## zinc-blende CuF
r²SCAN results
E_form: -0.93 eV/atom

## barringerite (Fe2P)
BLYP results
E_form: -0.28 eV/atom
experiment: formation enthalpy -38.3 kcal/mol, or -0.554 eV/atom (298 K)

## delta-AlO(OH) (#31)
SCAN results
E_form: -2.52 eV/atom
experiment: Al2O3(H2O) (boehmite, Cmcm): formation enthalpy -1975.4 kJ/mol (298 K)

## PdH (Fm-3m)
HSE06 results
E_form: -0.13 eV/atom

## senarmontite (Sb2O3)
HSE06 results
E_form: -1.27 eV/atom
experiment: formation enthalpy -708.8 kJ/mol (cubic, 298 K)

## orthorhombic In4Se3 (#58)
vdW-DF2 results
E_form: -0.49 eV/atom

## monoclinic Tl2TeI6 (#14)
RPBE results
remark: it relaxed far from the starting structure
E_form: -0.42 eV/atom

## antifluorite Mg2Ge
PBE results
E_form: -0.27 eV/atom
experiment: formation enthalpy -27.53 kcal/mol, or -0.3979 eV/atom (298 K)

## monoclinic PbSiO3 (#13)
PET-OMat (a learned potential that was trained on PBE), at its own relaxed structure and not DFT's results
E_form: -2.18 eV/atom
experiment: formation enthalpy -273.83 kcal/mol (alamosite)

## Ni3Sn-type Mg3Cd
vdW-DF-cx results
E_form: -0.07 eV/atom
experiment: formation enthalpy -22.6 kJ/mol for Mg3Cd (DO19)

## monoclinic TlAsSe2 (#14)
PBE results
E_form: -0.25 eV/atom

## orthorhombic CaZrO3 (Pnma)
r²SCAN results
E_form: -3.60 eV/atom
experiment: formation enthalpy -1776 kJ/mol (powder, 298.15 K, hydrofluoric acid solution calorimetry)